## CsYHgSe3 (Cmcm)
HSE06 results
formation enthalpy: -1.42 eV/atom

## gadolinium orthoferrite (Pnma)
vdW-DF3-opt2 results
formation enthalpy: -2.60 eV/atom
measured: formation enthalpy = -1370 kJ/mol (compiled experimental thermochemistry)

## L12 FePd3
BEEF-vdW, with its ensemble's spread results
formation enthalpy: -0.11 eV/atom
measured: formation enthalpy = -63.99 kJ/mol (high-temperature direct synthesis calorimetry)

## cesium tin iodide (Pnma)
BEEF-vdW results
remark: it relaxed far from the starting structure
formation enthalpy: -1.00 eV/atom

## Ga4SnSe7 (Pc)
optB86b-vdW results
formation enthalpy: -0.55 eV/atom

## orthorhombic zinc monoantimonide
PBE results
formation enthalpy: -0.02 eV/atom
measured: formation enthalpy = -4.552 kcal/mol (298 K)

## Pd2Al (Pnma)
revTPSS results
formation enthalpy: -0.83 eV/atom

## PtCu3 (Pm-3m)
BEEF-vdW results
formation enthalpy: -0.14 eV/atom
measured: formation enthalpy = -43.19 kJ/mol (powder, direct synthesis calorimetry)

## Li2WO3(TeO3) (P21/c)
optB88-vdW results
formation enthalpy: -2.09 eV/atom

## thallium tetrathiophosphate (Pnma)
PBE+D3 results
remark: D3 may have made this false
formation enthalpy: -0.46 eV/atom

## URu2Si2 (I4/mmm)
HSE06 results
formation enthalpy: -1.07 eV/atom

## Ni2NbAl (Fm-3m)
revPBE results
formation enthalpy: -0.44 eV/atom

## FeSi-type PtAl
vdW-DF2 results
formation enthalpy: -0.99 eV/atom
measured: formation enthalpy = -47.95 kcal/mol, or -1.04 eV/atom (298 K)

## PbCu2O2 (C2/c)
PBE+D3 results
formation enthalpy: -0.64 eV/atom

## perovskite cesium calcium chloride
r2SCAN0 results
formation enthalpy: -2.66 eV/atom

## magnesium ferrite (Imma)
PBE+D3 results
remark: D3 may have made this false
formation enthalpy: -1.77 eV/atom
measured: MgFe2O4 (magnesioferrite, Fd-3m): formation enthalpy = -1440 kJ/mol (298 K)

## LuCoC2 (Amm2)
PBEsol results
formation enthalpy: -0.40 eV/atom

## GdAs (Fm-3m)
BLYP results
formation enthalpy: -1.55 eV/atom
measured: formation enthalpy = -74.4 kcal/mol (NaCl structure)

## tin(IV) fluoride (I4/mmm)
PET-MAD (a learned potential that was trained on r2SCAN), at its own relaxed structure and not DFT's results
formation enthalpy: -2.62 eV/atom
measured: formation enthalpy = -1188 kJ/mol (298.15 K)

## galaxite (manganese aluminate)
RPBE results
formation enthalpy: -2.40 eV/atom
measured: formation enthalpy = -2100 kJ/mol, or -3.11 eV/atom (298 K, thermochemical tables)

## Rb3Sb2Br9 (P-3m1)
rVV10 results
formation enthalpy: -1.14 eV/atom

## BaZnP2O7 (P-1)
BLYP results
formation enthalpy: -2.42 eV/atom

## defect chalcopyrite HgIn2Te4 (I-4)
MS2 results
formation enthalpy: -0.26 eV/atom

## LaAuSb2 (P4/nmm)
LDA results
formation enthalpy: -0.81 eV/atom

## 1T-platinum disulfide (P-3m1)
PBEsol results
formation enthalpy: -0.42 eV/atom
measured: formation enthalpy = -26 kcal/mol (298 K)

## orthorhombic yttrium orthoferrite
PBEsol results
formation enthalpy: -2.50 eV/atom

## A15 V3Ir (Pm-3n)
AM05 results
formation enthalpy: -0.49 eV/atom

## orthorhombic lead bromide
PET-OMat (a learned potential that was trained on PBE), at its own relaxed structure and not DFT's results
remark: in space group Cmce
formation enthalpy: -0.95 eV/atom
measured: formation enthalpy = -278.7 kJ/mol (standard enthalpy quoted from a thermochemical table)

## Bi3O4Cl (C2/c)
r2SCAN+rVV10, corrected for spin-orbit coupling results
formation enthalpy: -1.25 eV/atom

## 1T-titanium diselenide
rev-vdW-DF2 results
formation enthalpy: -1.15 eV/atom

## tin selenohypodiphosphate (P21/c)
HSE06+D3 results
formation enthalpy: -0.30 eV/atom

## K4Si23 clathrate
HSE06 results
formation enthalpy: 0.01 eV/atom